Simulation summary

crystal & symmetry & system & expt. & functional & atomic volume [A^3/atom] \\
\hline
CaSnS$_{2}$ & P4/mmm, tetragonal & (001) biaxial strain, ε = -1.5% & - & SevenNet-0 (machine-learned potential) & 24.1 \\
PbCd$_{3}$SeTe$_{3}$ & Pmm2, orthorhombic & - & - & LDA & 34.4 \\
BaCu$_{2}$Bi$_{2}$ & P4/nmm, tetragonal & - & - & GGA-PBEsol & 24.7 \\
BaAlGa$_{2}$Si & I4mm, tetragonal & - & - & GGA-PBEsol & 21.6 \\
Bi$_{3}$SbSe$_{2}$Te$_{4}$ & R3m, rhombohedral & - & - & PET-OMat-S+D3(BJ) (machine-learned potential) & 31.5 \\
vacancy-ordered double perovskite Cs$_{2}$HfBr$_{6}$ & - & - & - & HSE & 38.2 \\
Y$_{2}$Sc$_{2}$Sn$_{2}$N & I4/mmm, tetragonal & - & - & HISS & 22.1 \\
AlB2-type VB2 & P6/mmm & - & volume = 7.93 Å³/atom (295 K, diffraction) & PET-OMat-S (machine-learned potential) & 7.9 \\
Pt$_{2}$CuAl & P4/mmm, tetragonal & - & - & LDA & 13.3 \\
SnAgIn & P4/nmm, tetragonal & - & - & r²SCAN & 23.1 \\
CsLi$_{2}$BiBr$_{6}$ & R$\bar{3}$, rhombohedral & - & - & r²SCAN & 37.3 \\
monoclinic ZnWO$_{4}$ & - & ε_[010] = -1%, uniaxial & unstrained ZnWO4 (P2/c): volume = 11.03 Å³/atom (diffraction) & HSE & 11.0 \\
Ge$_{2}$Bi$_{2}$Se$_{5}$ & R3m, rhombohedral & - & - & LDA & 24.9 \\
As$_{2}$SSe$_{2}$ & R$\bar{3}$m, rhombohedral & - & - & HSE06+D3(BJ) & 20.6 \\
YInSbAsO$_{8}$ & I$\bar{4}$m2, tetragonal & - & - & r²SCAN & 13.3 \\
HfAlSe & P4/nmm, tetragonal & - & - & HISS & 19.1 \\